GFN1-xTB (tight binding) gives Ga2PAs (R3m) a cell volume per atom of 23.2 A^3/atom.
PBEsol gives CsInMoS4 (F-43m) a cell volume per atom of 53.4 A^3/atom.
PET-MAD-S 1.6+D3(BJ) (machine-learned potential) gives hexagonal Ga2TeSe (P6_3mc) (biaxially strained by -3% in the (0001) plane) a cell volume per atom of 26.0 A^3/atom.
SevenNet-0 (machine-learned potential) gives tetragonal hafnium tin selenide HfSnSe4 (P-4m2) a cell volume per atom of 24.9 A^3/atom.
In the lab, HgSO4 (Pmn21) shows a volume of 12.65 Å³/atom (diffraction). PBE gives HgSO4 (Pmn21) a cell volume per atom of 14.0 A^3/atom.
PET-MAD-S 1.6+D3(BJ) (machine-learned potential) predicts that hexagonal potassium sodium telluride K5NaTe3 (P-62m) has a cell volume per atom of 41.1 A^3/atom.
PBEsol predicts that rhombohedral magnesium zinc sulfide Mg6ZnS7 (R-3m) has a cell volume per atom of 17.1 A^3/atom.
PET-MAD-S 1.6 (machine-learned potential) predicts that orthorhombic palladium cadmium silicide PdCdSi (Fmmm) (pressure: 4.5 GPa) has a cell volume per atom of 16.4 A^3/atom.
PBE predicts that tetragonal MgSiSb2 (I-42d) has a cell volume per atom of 31.0 A^3/atom.
r²SCAN predicts that orthorhombic Ga4As3Bi (Pmm2) (biaxially strained by +0.75% in the (001) plane) has a cell volume per atom of 25.0 A^3/atom.
When NbO2 (I41/a) is measured, the volume is 11.72 Å³/atom (diffraction). LDA gives rutile NbO2 (P42/mnm) a cell volume per atom of 11.7 A^3/atom.
rev-vdW-DF2 predicts that trigonal W3MoSe4Te4 (P3m1) has a cell volume per atom of 22.9 A^3/atom.